First-principles data

According to MACE-MPA-0+D3(BJ) (machine-learned potential), InGaO3 [R3c, #161] has an E_form of -1.92 eV per atom.
According to GGA-PBEsol, Ca3HgO4 [P4/mmm, #123] has a theoretical Eg (direct) of 1.038 eV.
At the PBE+D3(BJ) level, barium hexaboride [Pm-3m, #221] (-1.2% biaxial strain in the (110) plane) shows a theoretical band gap of 0.00 eV.
According to GGA-PBEsol, grattarolaite (Fe3PO7) (remark: not the ground state) has an a of 8.045 Å, a c of 6.920 Å, a density of 3.988 g/cc, an avg. NN distance rNN of 1.740 Å, a minimum distance from P to its nearest neighbors of 1.535 Å and a distance from phosphorus to the furthest atom in its first coordination sphere of 1.574 Å. Experiment gives it a = 8.006, c = 6.863 Å (diffraction) and a density of 4.06 g/cm³ (single crystal, 298 K, X-ray diffraction).
At the AM05 level, manganese mononitride [P6_3mc, #186] shows a density of electronic states g(E) within roughly 0.2 eV on either side of the Fermi level of 0.818 states/eV per atom, a ⟨vF⟩ of 2.720 10⁵ m/s, a spin polarization around the Fermi energy of -41.01 %, a largest atomic spin magnetic moment of 1.240 μB and a relative energy vs. the sphalerite-type polymorph of 112.5 meV/atom. When MnN (theta-MnN, tetragonally distorted NaCl type, I4/mmm) is measured, the ordered moment is 3.3 μB (for Mn, 300 K, neutron powder diffraction).
At the LDA level, Nb2WMoS8 [Pmm2] (remark: doubtful: the average over energy may be far from the value at the Fermi level itself, and can even change the other way) shows a density of electronic states g(E) within roughly 0.4 eV on either side of the Fermi level of 0.445 states/eV per atom.
According to GGA-PBE, MgCd2S3 [P63mc] has a directional harmonic mean hole mass ⟨1/mh*⟩⁻¹ of 0.468 m₀.
At the LDA level, Zr2WHfSi4 [Pm] shows an average of the 7 shortest interatomic distances from the Hf site of 2.707 Å.
According to rev-vdW-DF2, Al2NP [P-3m1, #164] has an average volume per atom of 11.8 Å³ per atom.
According to GGA-PBEsol, In2AlAs3 [Pm, #6] (+2.4% uniaxial strain along [100], other dimensions held) has an elastic strain energy of 4.846 meV/atom and a tension-positive uniaxial stress of 2.436 GPa.
According to GGA-PBEsol, ordered Ga0.5In0.5As0.5Sb0.5 [Pmm2, #25] has an a of 4.286 Å, a b-axis lattice constant of 4.323 Å, a c of 6.131 Å, a density of 5.573 g/cc and an avg. NN distance rNN of 2.582 Å.
According to GGA-PBEsol, In3GaN4 [P3m1] (+1% biaxial strain in the (0001) plane) has a theoretical band gap of 0.00 eV.
At the GGA-PBEsol level, ordered W0.6Mo0.4C [Cm, #8] (+0.75% biaxial strain in the (100) plane) shows a distance from molybdenum to the furthest atom in its first coordination sphere of 2.211 Å and a lattice strain perpendicular to the (100) planes of -0.432 %.
According to PET-OMat-S (machine-learned potential), cubic lithium bismuthide has a G_VRH of 19.58 GPa, a VRH Young's modulus of 47.41 GPa, a C11 of 36.48 GPa, a C12 of 22.71 GPa, a C44 of 38.12 GPa and a νH of 0.210.
According to PBE+D3(BJ), Li2AgAl3O6 [C2/m, #12] (-2.4% biaxial strain in the (001) plane) (remark: doubtful) has a directional harmonic mean hole mass ⟨1/mh*⟩⁻¹ of 4.116 m₀.
According to AM05, Sr2ZrMnO6 [P4/mmm] (remark: not the ground state) has a theoretical band gap of 0.00 eV.
According to r²SCAN, CrSi2-type HfSn2 (+1.2% biaxial strain in the (0001) plane) has an a of 5.578 Å, a c of 7.594 Å, a density of 10.13 g/cc, an avg. NN distance rNN of 2.998 Å, a minimum distance from Sn to its nearest neighbors of 2.998 Å and a distance from tin to the furthest atom in its first coordination sphere of 3.237 Å. Experimentally, unstrained HfSn2 (P6422) has a = 5.482, c = 7.611 Å (polycrystal, powder X-ray diffraction).
At the HSE06@PBE level, yttrium tantalate [P-4m2, #115] (at 10 GPa) shows a theoretical Eg (direct) of 4.822 eV. As measured, YTaO4 (C2/c) at ambient pressure has an optical gap of 5.0 eV (single crystal, absorption edge from Tauc plots of polarized transmittance).
At the GGA-PBEsol level, Cu2PbGeS4 [I-4, #82] shows a softest optical mode frequency at q = 0 (negative if unstable) of 32.95 1/cm.
According to HSE06@PBE, MgB2ZrO6 [R-3, #148] (-2.25% biaxial strain in the (0001) plane, other dimensions held) has a theoretical Eg (direct) of 6.697 eV.
At the SevenNet-0 (machine-learned potential) level, Si2GeO6 [C222, #21] shows an E_form of -2.42 eV per atom.
At the GGA-PBE level, L10 PtPd [P4/mmm, #123] shows a K0 of 211 GPa.
At the rev-vdW-DF2 level, Ga2PCl [P-6m2] shows a directional harmonic mean hole mass ⟨1/mh*⟩⁻¹ of 1.010 m₀.
At the GGA-PBE level, zinc metasilicate [Imm2, #44] (-3% uniaxial strain along [010]) shows an a of 2.791 Å, a b-axis lattice constant of 10.69 Å, a c of 5.957 Å, a density of 5.285 g/cc, an avg. NN distance rNN of 1.838 Å and a minimum distance from Zn to its nearest neighbors of 1.993 Å. Experiment gives unstrained ZnSiO3 (ilmenite, R-3) a density of 5.253 g/cm³ (X-ray density, powder X-ray diffraction).